First-principles data

* C₂₆H₃₈N₂ (space group No. 2): r2SCAN+rVV10 atomic volume 8.1 A^3/atom
* KUO₂(SO₄)(OH)·H₂O (space group No. 14): r2SCAN atomic volume 12.3 A^3/atom [experiment: volume 12.28 Å³/atom (diffraction)]